First-principles data

According to PET-OMat-S (machine-learned potential), trigonal Zn2Be4Se5Te (P3m1) has an elastic constant C44 of 32.04 GPa, a Poisson's ratio (Hill average) of 0.247, a longitudinal speed of sound in a polycrystal of 4.886 km/s, a transverse speed of sound in a polycrystal of 2.831 km/s and an elastic Debye temperature of 342.7 K.
At the r2SCAN meta-GGA level, trigonal Co2TiAs2 (P-3m1) (+0.5% axial strain in the [1-100] direction) shows a density of states within about 0.2 eV of the Fermi level of 0.731 states/eV per atom, an energy relative to the unstrained cell of 0.145 meV/atom and a uniaxial stress, positive in tension of 0.776 GPa.
According to HSE06 hybrid DFT, trigonal Al2Mn2Si (P-3m1) (remark: doubtful) has a volume of 15.8 Å³ per atom.
At the DFT-LDA level, 1T-TiS2 (P-3m1) shows a formation energy of -1.48 eV per atom. In experiments on it, the formation enthalpy is -426.9 kJ/mol (powder, combustion calorimetry).
According to PET-OMAD-S+D3(BJ) (machine-learned potential), monoclinic Al4Ga2P5As (Cm) (ε_biax = +2% in the (001) plane) has an energy relative to the unstrained cell of 6.763 meV/atom and a mean in-plane stress, positive in tension of 2.666 GPa.
At the r2SCAN-L level, δ-vanadium nitride shows a density of states within about 0.2 eV of the Fermi level of 0.866 states/eV per atom and a mean Fermi velocity of 4.143 10⁵ m/s.
According to r2SCAN+D3(BJ), triclinic C14N2H6TeSe (P1) has a density of 2.343 g/cm³, a mean distance to the nearest neighbour of 1.267 Å, a lattice constant a of 4.642 Å, a lattice constant b of 6.981 Å, a lattice constant c of 9.416 Å and a mean distance from the Te site to its 2 nearest neighbours of 2.100 Å.
According to r2SCAN meta-GGA, monoclinic Au4Pd3Hf2 (C2/m) has a calculated band gap of 0.00 eV.
At the GGA-PBEsol level, rhombohedral InHgAsS (R3m) shows a formation energy of -0.21 eV per atom.
According to rVV10, triclinic CH3F2NOS (P-1) (remark: without LO-TO splitting) has a highest zone-center phonon frequency of 3067 cm⁻¹.
According to HSE06 hybrid DFT, hexagonal SnAgSr (P-62m) has a volume of 27.2 Å³ per atom.
According to WC, tetragonal ZnRu2W (P4/mmm) has a density of states within about 0.2 eV of the Fermi level of 0.528 states/eV per atom, a mean Fermi velocity of 3.831 10⁵ m/s, a shear modulus (Hill average) of 93.33 GPa, a Young's modulus (Hill average) of 249.8 GPa, an elastic constant C11 of 333.9 GPa and an elastic constant C12 of 255.9 GPa.
At the r2SCAN meta-GGA level, tetragonal Al3Rh3Co2 (P4/mmm) shows a volume of 12.9 Å³ per atom.
According to rVV10, rhombohedral W2S3Se (R3m) has a formation energy of -0.78 eV per atom.
According to optB86b-vdW, monoclinic AgScSe2 (C2/m) (remark: doubtful: it includes the strain energy of another functional's geometry) has a formation energy of -1.08 eV per atom.
According to r2SCAN meta-GGA, monoclinic InCuAg2S4 (C2) has a volume of 21.9 Å³ per atom.
At the r2SCAN meta-GGA level, orthorhombic ytterbium(II) iodide (Pnma) shows a bulk modulus of 19 GPa.
At the r2SCAN meta-GGA level, tetragonal Sr2CaPBi (P4/mmm) shows a volume of 36.0 Å³ per atom.
According to r2SCAN meta-GGA, monoclinic ScLuGe2O7 (C2) has a calculated smallest direct gap of 4.670 eV.
According to SevenNet-l3i5 (machine-learned potential), TiCo2Ni (I-4m2) has a volume of 11.6 Å³ per atom.
According to r2SCAN meta-GGA, monoclinic Bi2CuO6 (C2) has a volume of 12.9 Å³ per atom.
According to rSCAN, CaZrIrAl (F-43m) has a calculated smallest direct gap of 1.518 eV.
At the GGA-PBEsol level, trigonal GaInPSb (P3m1) shows a formation energy of -0.16 eV per atom.
According to r2SCAN meta-GGA, monoclinic AlCdCuSe3 (Cm) (at the lattice parameters of CuCdAlS3) has a mean electron effective mass of 0.16 electron masses.
At the GGA-PBEsol level, beta-Fe2PO5 (remark: not the ground state) shows a net magnetic moment of 1.12 μB per atom.
According to rSCAN, trigonal NiPb2F6 (P-3m1) has a largest spin moment on one atom of 1.736 μB.
According to optB88-vdW, F (I4/mmm) has a volume of 10.6 Å³ per atom.
According to PBE0+SOC, triclinic C14H18Br2At2N2 (P-1) has a calculated band gap of 3.72 eV.
According to GGA-PBEsol, trigonal Ag3Pt4Rh (P3m1) (remark: doubtful) has a density of states within about 0.2 eV of the Fermi level of 1.215 states/eV per atom and a largest spin moment on one atom of 0.433 μB.
According to HSE06 hybrid DFT, Zn2GaMg (Pmma) (-2% uniaxial strain along [001]) has a volume of 16.9 Å³ per atom.
According to WC, trigonal B6PAs3Sb2 (P3m1) has a calculated smallest direct gap of 1.090 eV.
According to SevenNet-l3i5 (machine-learned potential), monoclinic Ca2GeS3 (C2/c) has a volume of 22.9 Å³ per atom.